Relaxed structures from a DFT study of Zr on Mg's site in MgO (Fm-3m)

They can include metastable forms and reference structures, such as a clean host or a free molecule. Learned potentials proposed many of the starting structures, and made any amorphous part.

A periodic cell (Mg79O80Zr, charge -1, atomic moments summing to 2 μB), relaxed in r2SCAN:
160
Lattice="-4.204 8.408 8.408 -8.408 8.408 -4.204 -4.204 -8.408 8.408" pbc="T T T"
O -4.204 4.204 -2.102
Mg -8.405 6.299 -2.096
O -6.295 6.294 -2.089
O -8.384 8.383 -1.902
Zr 0 0 0
O -4.231 2.124 -0.003
Mg -2.109 2.109 -0.004
Mg -8.411 4.2 0.007
O -6.309 4.205 0.005
Mg -4.21 4.208 -0.001
Mg -10.508 6.308 0
O -8.411 6.283 0.027
Mg -6.311 6.307 0.003
Mg -8.408 8.404 0.048
Mg -10.508 10.507 -0.001
Mg -6.306 0 2.102
O -4.223 0.001 2.112
Mg -2.092 0 2.088
O -10.502 2.107 2.098
Mg -8.409 2.098 2.11
O -6.306 2.103 2.104
Mg -4.205 2.1 2.096
O -2.108 2.107 2.109
Mg -10.514 4.204 2.105
O -8.407 4.199 2.107
Mg -6.306 4.203 2.104
O -4.206 4.202 2.103
O -10.512 6.309 2.105
Mg -8.409 6.296 2.107
O -6.306 6.303 2.104
Mg -10.518 8.408 2.102
O -8.415 8.407 2.107
Mg -6.306 8.408 2.102
O -10.512 10.507 2.103
Mg -8.409 10.517 2.104
Mg -10.513 12.612 2.104
O -2.102 -4.204 4.204
Mg -6.301 -2.11 4.203
O -4.206 -2.099 4.198
O -10.31 -0.025 4.232
Mg -8.359 -0.004 4.212
O -6.299 0 4.209
Mg -4.204 0 4.199
O -2.12 0 4.22
Mg -10.522 2.091 4.205
O -8.389 2.115 4.208
Mg -6.302 2.109 4.205
O -4.206 2.101 4.201
O -10.497 4.223 4.204
Mg -8.407 4.203 4.207
O -6.304 4.205 4.204
Mg -4.201 4.204 4.203
O -2.102 4.204 4.204
Mg -10.504 6.308 4.204
O -8.406 6.305 4.202
Mg -6.3 6.308 4.204
O -4.201 6.292 4.186
O -10.515 8.408 4.197
Mg -8.409 8.408 4.198
O -6.326 8.408 4.177
Mg -10.502 10.506 4.203
O -8.405 10.509 4.199
Mg -12.608 12.562 4.207
O -10.487 12.585 4.204
O -12.587 14.513 4.228
Mg -6.304 -4.202 6.307
O -4.204 -4.176 6.283
Mg -8.406 -2.102 6.306
O -6.303 -2.099 6.307
Mg -4.204 -2.098 6.297
Mg -10.505 -0.004 6.314
O -8.382 0 6.333
Mg -6.303 0 6.315
O -4.209 0.001 6.308
Mg -12.613 2.091 6.295
O -10.505 2.11 6.312
Mg -8.408 2.1 6.305
O -6.302 2.1 6.308
Mg -4.203 2.099 6.298
O -12.613 4.223 6.32
Mg -10.514 4.204 6.302
O -8.408 4.204 6.306
Mg -6.302 4.204 6.31
O -4.203 4.185 6.292
Mg -12.613 6.309 6.314
O -10.514 6.308 6.304
Mg -8.408 6.308 6.307
O -6.311 6.298 6.3
Mg -4.203 6.317 6.317
O -12.607 8.408 6.304
Mg -10.513 8.408 6.297
O -8.434 8.408 6.279
Mg -6.311 8.412 6.298
Mg -12.612 10.506 6.315
O -10.513 10.507 6.304
Mg -8.41 10.51 6.305
O -12.612 12.584 6.329
Mg -10.511 12.61 6.305
O -4.229 -6.105 8.384
O -6.329 -4.176 8.408
Mg -4.208 -4.154 8.405
O -8.411 -2.101 8.413
Mg -6.315 -2.098 8.409
O -4.205 -2.09 8.408
O -10.49 0 8.435
Mg -8.407 0 8.414
O -6.301 0.001 8.415
Mg -4.204 0 8.408
O -12.615 2.116 8.426
Mg -10.516 2.1 8.408
O -8.41 2.103 8.41
Mg -6.312 2.1 8.408
O -4.203 2.09 8.408
Mg -12.615 4.204 8.409
O -10.512 4.203 8.408
Mg -8.409 4.205 8.405
O -6.319 4.185 8.407
O -12.61 6.307 8.411
Mg -10.514 6.3 8.407
O -8.427 6.293 8.404
Mg -6.294 6.317 8.407
O -14.696 8.409 8.392
Mg -12.612 8.408 8.413
O -10.517 8.409 8.403
Mg -8.457 8.412 8.401
O -6.506 8.433 8.379
O -12.61 10.507 8.414
Mg -10.515 10.518 8.409
Mg -6.303 -4.204 10.508
Mg -8.407 -2.109 10.508
O -6.304 -2.099 10.509
O -8.401 0.001 10.505
Mg -6.298 0 10.51
O -10.511 2.105 10.508
Mg -8.408 2.112 10.505
O -6.304 2.099 10.507
O -12.61 4.206 10.509
Mg -10.51 4.205 10.508
O -8.409 4.209 10.505
Mg -6.302 4.204 10.506
O -14.708 6.301 10.503
Mg -12.612 6.308 10.515
O -10.51 6.306 10.508
Mg -8.407 6.311 10.502
O -6.314 6.301 10.514
Mg -14.724 8.408 10.524
O -12.593 8.407 10.5
Mg -6.308 -2.099 12.613
Mg -8.408 0.004 12.564
Mg -10.505 2.101 12.609
O -8.405 2.125 12.585
Mg -6.308 2.1 12.612
Mg -12.606 4.2 12.613
O -10.507 4.203 12.607
Mg -8.405 4.209 12.605
Mg -14.707 6.299 12.616
O -12.585 6.284 12.615
O -8.432 0.025 14.514
O -10.521 2.114 14.701
Mg -8.411 2.109 14.708

A periodic cell (Mg79O80Zr, charge +1, atomic moments summing to 0.8 μB), relaxed in r2SCAN:
160
Lattice="-4.204 8.408 8.408 -8.408 8.408 -4.204 -4.204 -8.408 8.408" pbc="T T T"
O -4.204 4.204 -2.102
Mg -8.409 6.238 -2.061
O -6.313 6.312 -2.107
O -8.409 8.408 -2.095
Zr 0 0 0
O -4.215 2.11 -0.001
Mg -2.14 2.141 -0.001
Mg -8.408 4.193 0.01
O -6.31 4.208 -0.001
Mg -4.213 4.213 0
O -8.409 6.307 -0.001
Mg -6.303 6.302 0.008
Mg -8.41 8.408 0.028
Mg -6.306 0 2.102
O -4.217 0 2.105
Mg -2.17 0 2.143
O -10.516 2.097 2.108
Mg -8.396 2.108 2.102
O -6.306 2.105 2.102
Mg -4.216 2.108 2.102
O -2.096 2.097 2.096
Mg -10.504 4.216 2.102
O -8.408 4.205 2.103
Mg -6.306 4.206 2.102
O -4.204 4.205 2.101
O -10.508 6.31 2.101
Mg -8.408 6.305 2.105
O -6.306 6.308 2.102
Mg -10.514 8.408 2.105
O -8.407 8.408 2.102
Mg -6.306 8.408 2.102
O -10.508 10.506 2.101
Mg -8.408 10.511 2.105
Mg -10.504 12.599 2.102
O -2.102 -4.204 4.204
Mg -6.302 -2.105 4.204
O -4.202 -2.099 4.2
Mg -2.106 -2.105 4.211
O -10.419 0 4.204
Mg -8.369 0 4.206
O -6.302 0 4.205
Mg -4.215 0 4.212
O -2.101 0 4.203
Mg -10.473 2.14 4.204
O -8.397 2.11 4.204
Mg -6.302 2.105 4.204
O -4.202 2.099 4.2
Mg -2.107 2.105 4.211
O -10.503 4.216 4.204
Mg -8.399 4.212 4.204
O -6.302 4.208 4.205
Mg -4.204 4.193 4.194
O -2.102 4.204 4.204
Mg -10.508 6.312 4.204
O -8.404 6.31 4.206
Mg -6.309 6.303 4.197
O -4.203 6.307 4.205
O -10.511 8.408 4.202
Mg -8.419 8.408 4.194
O -6.303 8.408 4.205
Mg -10.508 10.504 4.204
O -8.404 10.506 4.206
O -10.502 12.599 4.204
Mg -6.31 -4.192 6.305
O -4.203 -4.189 6.3
Mg -8.397 -2.107 6.307
O -6.303 -2.1 6.306
Mg -4.204 -2.095 6.304
Mg -10.443 0 6.347
O -8.395 0 6.312
Mg -6.3 0 6.311
O -4.203 0 6.305
O -10.517 2.096 6.3
Mg -8.397 2.107 6.307
O -6.303 2.1 6.306
Mg -4.204 2.095 6.304
Mg -12.613 2.17 6.347
O -12.614 4.219 6.312
Mg -10.506 4.216 6.307
O -8.408 4.204 6.306
Mg -6.31 4.192 6.305
O -4.202 4.189 6.3
Mg -4.203 6.238 6.265
Mg -12.613 6.313 6.308
O -10.513 6.308 6.306
Mg -8.419 6.301 6.305
O -6.299 6.312 6.312
O -12.613 8.408 6.307
Mg -10.516 8.408 6.301
O -8.421 8.408 6.3
Mg -6.373 8.408 6.265
Mg -12.613 10.503 6.308
O -10.513 10.508 6.306
Mg -8.419 10.515 6.305
O -12.614 12.597 6.312
Mg -10.506 12.6 6.307
O -4.205 -6.214 8.408
O -6.314 -4.191 8.408
Mg -4.204 -4.162 8.408
O -8.412 -2.098 8.406
Mg -6.308 -2.096 8.408
O -4.204 -2.094 8.408
O -10.513 0 8.407
Mg -8.397 0 8.418
O -6.305 0 8.41
Mg -4.204 0 8.408
O -12.613 2.1 8.407
Mg -10.507 2.105 8.415
O -8.412 2.098 8.406
Mg -6.308 2.096 8.408
O -4.204 2.094 8.408
Mg -12.612 4.215 8.418
O -10.514 4.2 8.407
Mg -8.417 4.195 8.408
O -6.314 4.191 8.408
Mg -4.204 4.162 8.408
O -4.204 6.214 8.408
O -12.614 6.309 8.412
Mg -10.514 6.302 8.408
O -8.419 6.298 8.408
Mg -6.344 6.267 8.408
Mg -12.601 8.408 8.4
O -10.514 8.408 8.407
Mg -8.448 8.408 8.406
O -6.397 8.408 8.408
O -12.614 10.507 8.412
Mg -10.514 10.513 8.408
Mg -6.312 -4.192 10.51
Mg -8.408 -2.103 10.507
O -6.308 -2.098 10.511
O -8.409 0 10.51
Mg -6.302 0 10.507
O -10.51 2.1 10.51
Mg -8.408 2.103 10.507
O -6.308 2.098 10.511
O -12.612 4.202 10.511
Mg -10.51 4.202 10.51
O -8.408 4.203 10.509
Mg -6.312 4.191 10.51
O -14.72 6.311 10.516
Mg -12.6 6.3 10.51
O -10.51 6.303 10.51
Mg -8.42 6.3 10.51
O -6.3 6.311 10.504
Mg -14.647 8.408 10.469
O -12.599 8.408 10.507
Mg -6.302 -2.105 12.605
Mg -8.406 0 12.584
O -6.307 0 12.613
Mg -10.513 2.105 12.604
O -8.407 2.1 12.613
Mg -6.302 2.105 12.605
Mg -12.603 4.195 12.612
O -10.506 4.2 12.613
Mg -8.408 4.215 12.602
Mg -14.676 6.267 12.613
O -12.601 6.298 12.613
O -8.408 0 14.707
O -10.503 2.096 14.719
Mg -8.408 2.17 14.673

A periodic cell (Mg38O39Zr, charge +2), relaxed in HSE06:
78
Lattice="-6.306 4.204 6.306 -6.306 -6.306 4.204 6.306 4.204 6.306" pbc="T T T"
O -2.092 -2.093 2.088
O 0.001 -0.001 2.076
Mg -2.165 0 2.16
Mg -4.138 -4.143 4.198
O -4.206 -2.101 4.197
Mg -2.097 -2.098 4.203
Mg -4.207 -0.006 4.205
O -2.098 0.001 4.202
Mg 0.001 0.003 4.234
O -4.212 2.109 4.21
Mg -2.097 2.101 4.203
O 0.001 2.095 4.2
Mg 2.099 2.102 4.203
O -4.212 -4.215 6.291
O -6.305 -2.108 6.294
Mg -4.207 -2.1 6.296
O -2.098 -2.106 6.298
Mg -6.305 -0.036 6.307
O -4.206 -0.005 6.304
Mg -2.097 -0.008 6.298
O 0.001 -0.009 6.305
Mg -4.138 2.037 6.303
O -6.305 2.121 6.302
O -2.097 2.102 6.304
Mg 0.001 2.108 6.294
O 2.1 2.102 6.304
Mg -6.305 -4.144 6.364
Mg -2.166 -2.106 8.341
Mg 0.001 0.061 8.341
O -8.403 -2.107 8.406
Mg -6.305 -2.096 8.411
O -4.207 -2.106 8.406
Mg -8.403 -0.006 8.405
O -6.305 -0.002 8.399
Mg -4.207 -0.006 8.405
O -2.092 -0.013 8.413
O -4.212 2.111 8.394
Mg -2.097 2.104 8.402
O 0.001 2.101 8.408
Mg 2.099 2.104 8.403
O -2.097 4.205 8.402
Mg 0.001 4.195 8.396
O 2.1 4.205 8.402
Mg -6.305 2.038 8.465
Mg -4.138 4.204 8.466
Mg 0.001 6.242 10.443
O -10.53 -2.104 10.505
Mg -8.37 -2.104 10.506
O -6.305 -2.104 10.506
Mg -4.241 -2.104 10.506
O -2.08 -2.104 10.505
O -8.403 -0.004 10.503
Mg -6.305 -0.01 10.513
O -4.207 -0.004 10.503
O 0.001 -0.023 10.504
Mg -2.166 0.061 10.504
O -6.305 2.107 10.502
Mg -4.207 2.106 10.509
O -2.098 2.104 10.503
Mg 0.001 2.134 10.501
O -4.206 4.205 10.509
Mg -2.097 4.198 10.512
O 0.001 4.206 10.513
O -2.092 6.314 10.516
Mg -8.403 -0.003 12.604
O -6.305 0.003 12.607
Mg -4.207 -0.003 12.603
O -2.092 -0.011 12.597
Mg -6.305 2.095 12.573
O -4.206 2.097 12.604
Mg -2.097 2.104 12.602
Mg -4.207 4.197 12.604
O -2.098 4.199 12.61
Mg -2.165 6.241 12.609
Zr 0.001 8.405 12.608
Mg -4.138 2.098 14.647
O -6.305 2.099 14.73
O -4.212 4.191 14.719

A periodic cell (Mg38O39Zr, charge +1, net moment 1 μB), relaxed in HSE06:
78
Lattice="-6.306 4.204 6.306 -6.306 -6.306 4.204 6.306 4.204 6.306" pbc="T T T"
O -2.096 -2.097 2.093
Mg -2.164 0 2.135
O 0.001 -0.001 2.1
Mg -4.169 -4.174 4.198
O -4.193 -2.096 4.198
Mg -2.099 -2.1 4.202
Mg -4.204 -0.007 4.208
O -2.097 0 4.197
Mg 0.001 0.001 4.223
O -4.207 2.105 4.204
Mg -2.096 2.099 4.204
O 0.001 2.097 4.197
Mg 2.098 2.099 4.204
O -4.207 -4.211 6.297
Mg -6.305 -4.146 6.34
O -6.305 -2.098 6.303
Mg -4.204 -2.099 6.293
O -2.097 -2.106 6.304
Mg -6.305 -0.029 6.306
O -4.193 -0.01 6.304
Mg -2.099 -0.005 6.299
O 0.001 -0.008 6.307
O -6.305 2.02 6.3
Mg -4.169 2.068 6.303
O -2.09 2.091 6.303
Mg 0.001 2.104 6.295
O 2.092 2.091 6.303
O -8.395 -2.107 8.397
Mg -6.305 -2.098 8.408
O -4.215 -2.108 8.397
Mg -2.164 -2.106 8.366
Mg -8.404 -0.004 8.404
O -6.305 -0.01 8.409
Mg -4.206 -0.005 8.404
O -2.096 -0.009 8.409
Mg 0.001 0.059 8.367
Mg -6.305 2.04 8.44
O -4.208 2.107 8.399
Mg -2.098 2.103 8.403
O 0.001 2.108 8.398
Mg 2.1 2.103 8.403
Mg -4.14 4.204 8.441
O -2.089 4.206 8.41
Mg 0.001 4.196 8.399
O 2.091 4.206 8.411
O -10.429 -2.104 10.505
Mg -8.377 -2.104 10.506
O -6.305 -2.104 10.506
Mg -4.233 -2.104 10.506
O -2.181 -2.104 10.506
O -8.396 0.007 10.504
Mg -6.305 -0.006 10.512
O -4.214 0.007 10.504
Mg -2.135 0.03 10.505
O 0.001 0.079 10.507
O -6.305 2.106 10.5
Mg -4.205 2.104 10.508
O -2.111 2.108 10.504
Mg 0.001 2.127 10.501
O -4.207 4.204 10.503
Mg -2.099 4.197 10.514
O 0.001 4.196 10.504
Mg 0.001 6.244 10.467
O -2.097 6.309 10.51
Mg -8.402 0 12.603
O -6.305 0.001 12.61
Mg -4.208 0 12.603
O -2.097 -0.007 12.603
Mg -6.305 2.098 12.584
O -4.207 2.098 12.61
Mg -2.1 2.105 12.599
Mg -4.205 4.199 12.605
O -2.111 4.194 12.61
Mg -2.135 6.272 12.609
O -6.305 2.099 14.707
Mg -4.14 2.099 14.672
O -4.208 4.195 14.714
Zr -6.305 2.1 16.811

A periodic cell (Mg38O39Zr, net moment 2 μB), relaxed in HSE06:
78
Lattice="-6.306 4.204 6.306 -6.306 -6.306 4.204 6.306 4.204 6.306" pbc="T T T"
O -2.103 -2.101 2.098
Mg -2.138 0 2.133
O 0.001 -0.015 2.204
Mg -4.196 -4.181 4.197
O -4.188 -2.088 4.196
Mg -2.1 -2.101 4.2
Mg -4.205 -0.002 4.208
O -2.107 0.003 4.207
Mg 0.001 0.002 4.225
O -4.204 2.102 4.2
Mg -2.095 2.101 4.205
O 0.001 2.11 4.204
Mg 2.097 2.101 4.205
Mg -6.305 -4.186 6.303
O -4.204 -4.208 6.301
O -6.305 -2.097 6.31
Mg -4.205 -2.104 6.293
O -2.107 -2.109 6.294
Mg -6.305 -0.043 6.312
O -4.188 -0.018 6.305
Mg -2.099 -0.004 6.301
O 0.001 0.005 6.297
O -6.305 1.93 6.316
Mg -4.196 2.076 6.304
O -2.095 2.092 6.303
Mg 0.001 2.101 6.299
O 2.097 2.092 6.303
O 4.101 4.202 6.301
O -8.399 -2.108 8.395
Mg -6.305 -2.104 8.405
O -4.211 -2.108 8.395
Mg -2.138 -2.105 8.368
Mg -8.404 -0.005 8.405
O -6.305 -0.02 8.424
Mg -4.206 -0.005 8.405
O -2.103 -0.004 8.403
Mg 0.001 0.025 8.395
Mg -6.305 2.074 8.412
O -4.201 2.103 8.404
Mg -2.098 2.103 8.402
O 0.001 2.118 8.383
Mg 2.1 2.103 8.402
Mg -4.166 4.204 8.439
O -2.093 4.206 8.412
Mg 0.001 4.203 8.402
O 2.095 4.206 8.412
O -10.405 -2.104 10.506
Mg -8.382 -2.104 10.506
O -6.305 -2.104 10.505
Mg -4.228 -2.104 10.506
O -8.401 0.007 10.504
Mg -6.305 -0.003 10.508
O -4.209 0.006 10.505
Mg -2.108 0.022 10.503
O 0.002 0.169 10.491
O -6.305 2.093 10.511
Mg -4.204 2.103 10.506
O -2.116 2.116 10.502
Mg 0.001 2.141 10.495
O -4.197 4.207 10.513
Mg -2.099 4.202 10.514
O 0.001 4.196 10.497
O -2.1 6.306 10.506
Mg 0.001 6.285 10.504
Mg -8.401 -0.003 12.602
O -6.305 -0.012 12.603
Mg -4.209 -0.003 12.602
O -2.1 -0.004 12.607
Mg -6.305 2.096 12.582
O -4.197 2.095 12.6
Mg -2.099 2.1 12.599
Mg -4.204 4.2 12.607
O -2.116 4.186 12.611
Mg -2.108 6.28 12.61
O -6.305 2.113 14.604
Mg -4.166 2.099 14.674
O -4.201 4.2 14.709
Zr -6.305 2.101 16.812

A periodic cell (Mg38O39Zr, charge -1, net moment 3 μB), relaxed in HSE06:
78
Lattice="-6.306 4.204 6.306 -6.306 -6.306 4.204 6.306 4.204 6.306" pbc="T T T"
O -2.107 -2.103 2.097
Mg -2.098 0 2.095
O 0.008 -0.004 2.288
Mg -4.205 -4.209 4.198
O -4.189 -2.089 4.194
Mg -2.104 -2.098 4.194
Mg -4.201 0.004 4.206
O -2.115 0.003 4.214
Mg 0.002 0.006 4.241
O -4.202 2.102 4.195
Mg -2.098 2.101 4.204
O 0.002 2.119 4.213
Mg 2.101 2.101 4.203
Mg -6.304 -4.211 6.295
O -4.2 -4.204 6.301
O -6.305 -2.096 6.31
Mg -4.2 -2.108 6.295
O -2.117 -2.109 6.284
Mg -6.304 -0.042 6.309
O -4.188 -0.018 6.304
Mg -2.104 -0.007 6.306
O 0.001 0.009 6.293
O -6.3 1.91 6.309
Mg -4.207 2.105 6.305
O -2.085 2.084 6.302
Mg 0.001 2.094 6.305
O 2.089 2.085 6.304
O -4.011 4.197 6.308
O -8.392 -2.107 8.387
Mg -6.304 -2.107 8.397
O -4.219 -2.106 8.386
Mg -2.097 -2.104 8.408
Mg -8.403 -0.005 8.404
O -6.305 -0.017 8.423
Mg -4.205 -0.004 8.404
O -2.107 0.002 8.4
Mg -0.001 -0.01 8.41
Mg -6.303 2.108 8.397
O -4.197 2.096 8.407
Mg -2.099 2.103 8.403
O 0.001 2.115 8.383
Mg 2.099 2.104 8.404
Mg -4.207 4.202 8.399
O -2.085 4.204 8.421
Mg 0 4.205 8.41
O 2.088 4.205 8.42
Mg -8.363 -2.104 10.505
O -6.305 -2.104 10.506
Mg -4.247 -2.104 10.506
O -2.293 -2.099 10.5
O -8.393 0.013 10.503
Mg -6.305 0.005 10.502
O -4.219 0.014 10.505
Mg -2.096 -0.007 10.502
O -0.004 0.188 10.498
O -6.305 2.089 10.514
Mg -4.199 2.105 10.501
O -2.116 2.116 10.503
Mg 0.001 2.141 10.498
O -4.187 4.207 10.523
Mg -2.104 4.206 10.512
O 0.001 4.194 10.497
O -2.104 6.302 10.506
Mg 0 6.309 10.512
Mg -8.404 -0.002 12.604
O -6.306 -0.021 12.594
Mg -4.206 -0.002 12.603
O -2.102 -0.003 12.612
Mg -6.306 2.092 12.566
O -4.189 2.095 12.594
Mg -2.103 2.095 12.602
Mg -4.2 4.196 12.613
O -2.114 4.187 12.613
Mg -2.099 6.308 12.61
Zr 0.001 8.406 12.608
O -6.312 2.103 14.519
Mg -4.206 2.098 14.712
O -4.197 4.201 14.71

A periodic cell (Mg38O39Zr, charge -2), relaxed in HSE06 with forces of up to 0.19 eV/Å left:
78
Lattice="-6.306 4.204 6.306 -6.306 -6.306 4.204 6.306 4.204 6.306" pbc="T T T"
O -2.123 -2.118 2.11
Mg -2.109 0.006 2.094
O 0.013 -0.186 2.241
Mg -4.237 -4.229 4.199
O -4.183 -2.082 4.196
Mg -2.107 -2.109 4.198
Mg -4.197 0.003 4.206
O -2.1 -0.008 4.203
Mg 0.006 -0.02 4.21
O -4.174 2.073 4.178
Mg -2.091 2.094 4.194
O 0.006 2.092 4.169
Mg 2.103 2.095 4.194
Mg -6.302 -4.261 6.203
O -4.177 -4.187 6.317
O -6.301 -2.116 6.286
Mg -4.197 -2.116 6.291
O -2.102 -2.106 6.292
Mg -6.3 -0.069 6.33
O -4.182 -0.034 6.299
Mg -2.106 -0.004 6.3
O 0.006 0.032 6.255
Mg -4.237 2.116 6.297
O -2.077 2.08 6.29
Mg 0.006 2.104 6.277
O 2.09 2.08 6.292
O -3.995 4.196 6.305
Mg -2.051 4.198 6.3
O 0.006 4.198 6.3
Mg 2.064 4.199 6.299
O -6.296 1.839 6.489
Mg 0.004 0.076 8.343
O 0.006 2.162 8.344
O -8.379 -2.112 8.388
Mg -6.3 -2.129 8.38
O -4.222 -2.112 8.386
Mg -2.109 -2.115 8.403
Mg -8.405 -0.012 8.406
Mg -4.195 -0.011 8.406
O -2.124 0.008 8.386
O -4.17 2.083 8.417
Mg -2.1 2.102 8.398
Mg 2.111 2.103 8.398
Mg -4.185 4.206 8.401
O -2.072 4.202 8.418
Mg 0.006 4.22 8.424
O 2.085 4.202 8.415
O -6.301 -0.072 8.46
Mg -6.299 2.015 8.462
O 0.001 0.25 10.317
O -2.299 -2.104 10.498
O -8.384 0.01 10.512
Mg -6.3 -0.013 10.527
O -4.218 0.011 10.514
Mg -2.057 -0.024 10.505
O -6.301 2.059 10.549
Mg -4.189 2.094 10.504
O -2.113 2.125 10.505
Mg 0.005 2.16 10.475
O -4.193 4.197 10.511
Mg -2.098 4.207 10.513
O 0.006 4.207 10.518
O -2.118 6.278 10.486
Mg 0.007 6.352 10.601
Mg -8.398 -0.004 12.609
O -6.301 -0.002 12.635
Mg -4.203 -0.004 12.609
O -2.119 0.018 12.625
Mg -6.301 2.111 12.594
O -4.195 2.098 12.6
Mg -2.098 2.088 12.597
Mg -4.188 4.199 12.606
O -2.112 4.173 12.607
Mg -2.057 6.32 12.605
O -6.308 2.278 14.562
Mg -4.185 2.085 14.71
O -4.171 4.209 14.693
Zr -6.3 2.103 16.807

A periodic cell (Mg38O39Zr, charge -2, net moment 2 μB), relaxed in HSE06 with forces of up to 0.11 eV/Å left:
78
Lattice="-6.306 4.204 6.306 -6.306 -6.306 4.204 6.306 4.204 6.306" pbc="T T T"
O -2.108 -2.105 2.099
Mg -2.096 0 2.091
O 0.027 -0.022 2.293
Mg -4.208 -4.213 4.197
O -4.195 -2.088 4.194
Mg -2.107 -2.098 4.193
Mg -4.2 0.005 4.205
O -2.112 0.003 4.213
Mg 0.003 0.006 4.24
O -4.2 2.1 4.194
Mg -2.098 2.101 4.202
O 0.001 2.118 4.212
Mg 2.101 2.101 4.203
Mg -6.305 -4.213 6.292
O -4.2 -4.202 6.302
O -6.306 -2.094 6.306
Mg -4.202 -2.109 6.291
O -2.119 -2.109 6.279
Mg -6.302 -0.04 6.312
O -4.187 -0.021 6.302
Mg -2.104 -0.008 6.306
O 0.002 0.011 6.287
O -6.281 1.908 6.331
Mg -4.199 2.098 6.308
O -2.08 2.081 6.301
Mg 0.001 2.094 6.303
O 2.088 2.088 6.303
O -4.005 4.179 6.326
Mg -2.057 4.2 6.303
O -8.39 -2.106 8.39
Mg -6.304 -2.107 8.394
O -4.224 -2.105 8.383
Mg -2.106 -2.101 8.4
Mg -8.404 -0.005 8.404
O -6.304 -0.022 8.426
Mg -4.204 -0.004 8.403
O -2.112 0.007 8.394
Mg -0.004 -0.003 8.4
Mg -6.3 2.101 8.408
O -4.192 2.091 8.413
Mg -2.1 2.102 8.404
O 0 2.12 8.381
Mg 2.1 2.104 8.403
Mg -4.198 4.199 8.407
O -2.08 4.203 8.425
Mg 0 4.206 8.413
O 2.087 4.204 8.418
O -6.305 -2.104 10.506
Mg -4.247 -2.101 10.504
O -2.299 -2.081 10.481
O -8.391 0.01 10.504
Mg -6.304 0.004 10.504
O -4.223 0.017 10.506
Mg -2.105 0 10.499
O -0.022 0.191 10.476
O -6.306 2.087 10.521
Mg -4.2 2.106 10.501
O -2.118 2.119 10.505
Mg -0.002 2.138 10.495
O -4.185 4.207 10.528
Mg -2.102 4.207 10.516
O 0.002 4.192 10.502
O -2.104 6.3 10.505
Mg 0.001 6.311 10.515
Mg -8.405 -0.003 12.604
O -6.305 -0.02 12.595
Mg -4.206 -0.003 12.605
O -2.104 -0.002 12.613
Mg -6.307 2.092 12.568
O -4.191 2.096 12.594
Mg -2.103 2.093 12.602
Mg -4.197 4.197 12.614
O -2.109 4.187 12.614
Mg -2.096 6.312 12.61
O -6.331 2.12 14.515
Mg -4.208 2.098 14.716
O -4.196 4.203 14.708
Zr -6.305 2.1 16.811

A periodic cell (Mg38O39Zr, charge +2), relaxed in DD-RSH-CAM:
78
Lattice="-6.306 4.204 6.306 -6.306 -6.306 4.204 6.306 4.204 6.306" pbc="T T T"
O -2.093 -2.094 2.09
O 0.001 -0.001 2.071
Mg -2.168 0 2.163
Mg -4.135 -4.14 4.198
O -4.206 -2.102 4.197
Mg -2.096 -2.098 4.205
Mg -4.208 -0.007 4.206
O -2.098 0.001 4.202
Mg 0.001 0.003 4.236
O -4.211 2.108 4.209
Mg -2.096 2.102 4.204
O 0.001 2.096 4.199
Mg 2.098 2.102 4.204
O -4.211 -4.214 6.292
O -6.305 -2.109 6.295
Mg -4.207 -2.099 6.295
O -2.098 -2.106 6.299
Mg -6.305 -0.039 6.307
O -4.206 -0.004 6.304
Mg -2.096 -0.008 6.296
O 0.001 -0.008 6.306
Mg -4.135 2.034 6.303
O -6.305 2.126 6.302
O -2.098 2.102 6.304
Mg 0.001 2.109 6.293
O 2.1 2.102 6.304
O 4.232 4.202 6.301
Mg -6.305 -4.141 6.367
Mg -2.169 -2.106 8.338
Mg 0.001 0.064 8.338
O -8.404 -2.106 8.406
Mg -6.305 -2.095 8.412
O -4.206 -2.106 8.406
Mg -8.402 -0.006 8.405
O -6.305 -0.001 8.4
Mg -4.208 -0.006 8.405
O -2.093 -0.012 8.412
O -4.211 2.11 8.396
Mg -2.096 2.104 8.402
O 0.001 2.1 8.408
Mg 2.098 2.104 8.402
O -2.098 4.205 8.402
Mg 0.001 4.193 8.395
O 2.1 4.204 8.402
Mg -6.305 2.035 8.468
Mg -4.135 4.204 8.469
Mg 0.001 6.239 10.44
O -10.535 -2.104 10.505
Mg -8.368 -2.104 10.506
O -6.305 -2.104 10.506
Mg -4.242 -2.104 10.506
O -8.404 -0.004 10.503
Mg -6.305 -0.011 10.514
O -4.206 -0.004 10.503
O 0.001 -0.028 10.504
Mg -2.169 0.064 10.504
O -6.305 2.107 10.501
Mg -4.208 2.106 10.511
O -2.098 2.103 10.503
Mg 0.001 2.137 10.501
O -4.206 4.205 10.508
Mg -2.096 4.197 10.512
O 0.001 4.207 10.512
O -2.093 6.312 10.515
Mg -8.402 -0.003 12.603
O -6.305 0.002 12.608
Mg -4.208 -0.003 12.603
O -2.093 -0.01 12.598
Mg -6.305 2.095 12.571
O -4.206 2.098 12.605
Mg -2.096 2.105 12.602
Mg -4.208 4.196 12.602
O -2.098 4.2 12.61
Mg -2.169 6.239 12.61
Zr 0.001 8.405 12.608
Mg -4.135 2.098 14.644
O -6.305 2.099 14.735
O -4.211 4.192 14.718
